crystal & symmetry & system & theory & remark & bulk elastic modulus [GPa] & expt. \\
\hline
Fe3P & I-4 & - & r2SCAN+rVV10 & - & 180 & bulk modulus = 162.1 GPa (single crystal, 300 K, single-crystal XRD in a diamond anvil cell with neon) \\
ThO2 & Fm-3m & - & r2SCAN+D4 & - & 203 & bulk modulus = 193 GPa (fluorite) \\
pyrite-type PtSb$_2$ & - & - & optB86b-vdW & - & 111 & - \\
dolomite (CaMg(CO$_3$)$_2$) & - & - & B3LYP & - & 92 & bulk modulus = 94 GPa (single crystal, single-crystal X-ray compression) \\
CsMnBr$_3$ & P6$_3$/mmc, hexagonal & - & PBE0 & - & 12 & - \\
monazite NdPO$_4$ & - & - & optB86b-vdW & - & 123 & bulk modulus = 127 GPa (polycrystal) \\
rock-salt CsH & - & - & MS2 & - & 9 & bulk modulus = 8 GPa (NaCl structure) \\
BaMnF$_4$ & Cmc2$_1$, orthorhombic & - & revPBE, Reuss's bound, as under hydrostatic pressure & - & 45 & - \\
NbFeSb & F-43m & - & PBE+D3 & - & 181 & - \\
alpha-Al2O3 & R-3c & - & revPBE+D3 & - & 238 & bulk modulus = 252 GPa (corundum) \\
fcc Cu & - & - & rVV10 & - & 140 & bulk modulus = 140 GPa (fcc) \\
titanite-type CaSi$_2$O$_5$ & C2/c, monoclinic & - & rev-vdW-DF2, Reuss's bound, as under hydrostatic pressure & - & 162 & bulk modulus = 178.2 GPa (single crystal, single-crystal X-ray diffraction to 5.9 GPa) \\
antiferroelectric KCN & - & - & revPBE+D3 & - & 15 & KCN (NaCl type, Fm-3m): bulk modulus = 14.3 GPa \\
rock-salt YSb & - & - & HSE06+D3 & - & 70 & bulk modulus = 66 GPa (NaCl type) \\
orthorhombic Cr$_3$C$_2$ & - & - & AM05 & - & 352 & bulk modulus = 292 GPa (powder, synchrotron XRD in a diamond anvil cell to 44.5 GPa) \\
wolframite-type MgWO$_4$ & - & geometry optimized with r2SCAN & AFQMC, under hydrostatic pressure & in a supercell of 12 atoms, carried to the infinite crystal by the RPA & 142 & bulk modulus = 144 GPa (single crystal, high-pressure single-crystal diffraction of Macavei and Schulz) \\